Computed values

| crystal | symmetry | case | observed | theory | remark | result |
|---|---|---|---|---|---|---|
| CdPbSeTe | No. 160 | - | - | HSE06 | - | calculated bandgap 0.63 eV |
| ordered Ge₀.₅Si₂.₅N₄ | No. 6 | carbon replacing nitrogen (site 6 of 8), 1 in every 16 substituted | - | r²SCAN | - | cell spin magnetic moment 1 Bohr magnetons; largest atomic spin magnetic moment 0.385 Bohr magnetons |
| (100)-oriented B₂Co₂La surface | No. 139 | 7.1 Å slab | - | PBEsol | - | E_surf 2.44 J m⁻² |
| Pd5InAs | P4/mmm | neutral In-on-As antisite, 28-atom cell, from the pure elements | - | PET-OMat-S (machine-learned potential) | - | formation energy E_f 0.91 eV |
| ordered MoSSe₀.₅Te₀.₅ | No. 8 | - | - | LDA | doubtful: it includes the strain energy of another functional's geometry | formation energy -0.79 eV atom⁻¹ |
| BiSbSeTe2 | R3m | sheet, 3 layers | - | r2SCAN+D3(BJ) | doubtful | E_vac − E_VBM 4.79 eV |
| Bi₃SbTe₆ | No. 8 | neutral antisite antimony on the bismuth sublattice (site 3 of 3), 30-atom supercell | - | HSE06 | - | calculated largest eigenvalue gap in the neighborhood of the Fermi level 0.426 eV; calculated occupied-unoccupied gap 0.426 eV |
| MgI2O6 | P3 | neutral Li interstitial, 27-atom cell | - | r²SCAN | - | calculated largest eigenvalue gap in the neighborhood of the Fermi level 3.474 eV; calculated occupied-unoccupied gap 0.000 eV |
| (100)-oriented ordered Ge₀.₅Si₀.₅O₂ surface | No. 113 | 4.4 Å slab | - | HSE06@PBE | - | E_vac − E_VBM 9.25 eV |
| LuTe | No. 194 | - | - | PBEsol | - | DOS within ~0.2 eV of E_F 0.788 states/eV per atom; average electron speed at the Fermi level 4.047 10⁵ m/s |
| anatase-type ZrO2 | I41/amd | (110) surface, 7.1 Å film | ZrO2 (amorphous): mean surface energy 0.5 J/m² (surface in air, drop solution calorimetry) | PBE | doubtful: it includes the strain energy of another functional's geometry | E_surf 1.55 J m⁻² |
| ordered Al₀.₆₂₅Ga₀.₃₇₅N | No. 81 | - | - | PBE+D3(BJ) | doubtful: it includes the strain energy of another functional's geometry | formation energy -1.06 eV atom⁻¹ |
| 3R-MoS₂ | No. 160 | two-dimensional structure, number of layers: 2 | MoS2 (2H monolayer, P63/mmc): ionisation energy 6.02 eV (monolayer, UPS) | LDA | doubtful | E_vac − E_VBM 5.50 eV |
| K5Sr2Sb3 | Fmmm | Ba substituting for K (12-fold site), 1 in 15 | - | PBE | doubtful | cell spin magnetic moment 0.184 Bohr magnetons; largest atomic spin magnetic moment 0.004 Bohr magnetons |
| 3R-MoSe₂ | - | two-dimensional structure, number of layers: 3 | - | LDA | - | hole effective mass m_h* harmonically averaged over directions 0.945 m_e |
| AlLuO₃ | No. 74 | - | - | HSE06@PBE | - | calculated bandgap 6.41 eV |